Ca4Te3Se in Pm-3m by DFT-HSE06 → calculated maximum gap around the Fermi energy 2.462 eV, calculated energy separation between the highest filled and lowest empty states 2.462 eV
c-indium oxide, Y substitutional on In (site 2 of 2), 1 of 16 replaced by DFT-r2SCAN → calculated maximum gap around the Fermi energy 1.815 eV, calculated energy separation between the highest filled and lowest empty states 1.815 eV; vs measured: undoped In2O3 (cubic, Ia-3): band gap = 2.8 eV
Ga4BNP4 in Cm, monoclinic by HISS → calculated maximum gap around the Fermi energy 1.581 eV, calculated energy separation between the highest filled and lowest empty states 1.581 eV
B8N3P4As in Pmm2, neutral B-on-As antisite, 64-atom cell by DFT-HSE06 → calculated maximum gap around the Fermi energy 0.641 eV, calculated energy separation between the highest filled and lowest empty states 0.641 eV
K3Ta2FeO9 in P-3m1, neutral O vacancy (next to 1 Fe and 1 Ta), 30-atom cell by DFT-HSE06 → calculated maximum gap around the Fermi energy 1.700 eV, calculated energy separation between the highest filled and lowest empty states 1.700 eV, net spin magnetization integrated over the cell 8 μ_B, maximum site-projected spin moment 3.281 μ_B
Mg2Zn5STe6 in R3m, rhombohedral, neutral Zn-on-Mg antisite defect (next to 1 S and 3 Te), supercell of 42 atoms by DFT-HSE06 → calculated maximum gap around the Fermi energy 1.434 eV, calculated energy separation between the highest filled and lowest empty states 1.434 eV
B1 silver chloride, Te substitutional on Cl, with 6.25% tellurium by DFT-HSE06 (remark: doubtful) → calculated maximum gap around the Fermi energy 1.713 eV, calculated energy separation between the highest filled and lowest empty states 0.000 eV; vs measured: undoped AgCl (Fm-3m): band gap = 3.0 eV
Ga7N2P2As3 in P1, triclinic by DD-RSH-CAM → calculated maximum gap around the Fermi energy 1.128 eV, calculated energy separation between the highest filled and lowest empty states 1.128 eV
ZrPtS3Te in P3m1, trigonal by evGW0@r²SCAN (remark: doubtful) → calculated maximum gap around the Fermi energy 0.735 eV, calculated energy separation between the highest filled and lowest empty states 0.735 eV
MgIn2SnAs4 in I-42m, tetragonal, Zn substitutional on Mg, 1 of 4 replaced by DFT-HSE06 → calculated maximum gap around the Fermi energy 0.753 eV, calculated energy separation between the highest filled and lowest empty states 0.753 eV
Ag3NbS2Se2 in Cmm2, orthorhombic by DFT-PBEsol → calculated maximum gap around the Fermi energy 1.471 eV, calculated energy separation between the highest filled and lowest empty states 1.471 eV
Ba2ZrTiO6 in Fm-3m, In substituting for Ti, 1 in 4 by DD-r²SCANH (remark: doubtful) → calculated maximum gap around the Fermi energy 3.716 eV, net spin magnetization integrated over the cell 1 μ_B; vs measured: undoped Ba2ZrTiO6 (alloy, Pm-3m): band gap = 3.3 eV (diffuse reflectance)
rhombohedral zinc germanate, neutral O-site vacancy (site 3 of 4), supercell of 42 atoms by DSH → calculated maximum gap around the Fermi energy 4.585 eV, calculated energy separation between the highest filled and lowest empty states 4.585 eV; vs measured: undoped Zn2GeO4 (R-3): band gap = 4.4 eV (powder, diffuse reflectance)
MgInGaO4 in Imma, orthorhombic, neutral In-site vacancy, supercell of 28 atoms by DFT-HSE06 → calculated maximum gap around the Fermi energy 1.762 eV, calculated energy separation between the highest filled and lowest empty states 0.000 eV, net spin magnetization integrated over the cell 3 μ_B, maximum site-projected spin moment 0.716 μ_B
Mg2Cd2HgS5 in P1, triclinic by DFT (LDA) → calculated maximum gap around the Fermi energy 1.263 eV, calculated energy separation between the highest filled and lowest empty states 1.263 eV
Mg2MnI6, neutral I-site vacancy in a sheet, supercell of 36 atoms by HISS (remark: doubtful: the cells may be in different spin or electronic states, so their differences needn't come from the stated change) → calculated maximum gap around the Fermi energy 2.435 eV
chalcopyrite zinc tin phosphide by r²SCAN+rVV10 → calculated maximum gap around the Fermi energy 1.282 eV, calculated energy separation between the highest filled and lowest empty states 1.282 eV; vs measured: band gap = 1.45 eV (298 K)
Cs2Li2HfSe4 in C222, orthorhombic, Sr substitutional on Cs, 1 of 8 replaced by r²SCAN+D3(BJ) → calculated maximum gap around the Fermi energy 2.676 eV, calculated energy separation between the highest filled and lowest empty states 0.055 eV
Mg3Cd2Zn3S8 in Pm, monoclinic, Ga substitutional on Mg (site 3 of 3), 1 of 6 replaced by DFT-HSE06 (remark: doubtful) → calculated maximum gap around the Fermi energy 2.084 eV, net spin magnetization integrated over the cell 0.250 μ_B, maximum site-projected spin moment 0.082 μ_B
K4RuN6O12 in R-3, neutral Ru interstitial, 46-atom cell by HSEsol → calculated maximum gap around the Fermi energy 2.233 eV, calculated energy separation between the highest filled and lowest empty states 2.233 eV
SrCaSSe in R3m, rhombohedral by mBEEF → calculated maximum gap around the Fermi energy 3.006 eV, calculated energy separation between the highest filled and lowest empty states 3.006 eV
wurtzite gallium phosphide by DFT-HSE06 → calculated maximum gap around the Fermi energy 2.166 eV, calculated energy separation between the highest filled and lowest empty states 2.166 eV; vs measured: GaP (wurtzite, P63mc): band gap = 2.13 eV (nanostructure, 4 K)
zinc silicate-II, Be substitutional on Zn, 1 of 8 replaced by HISS → calculated maximum gap around the Fermi energy 5.940 eV, calculated energy separation between the highest filled and lowest empty states 5.940 eV; vs measured: undoped Zn2SiO4 (willemite, R-3): band gap = 5.4 eV
MgHgSi2As4 in I-4, tetragonal, Ga substitutional on Si (site 2 of 2), 1 of 16 replaced by DFT-HSE06 → calculated maximum gap around the Fermi energy 1.442 eV, calculated energy separation between the highest filled and lowest empty states 0.000 eV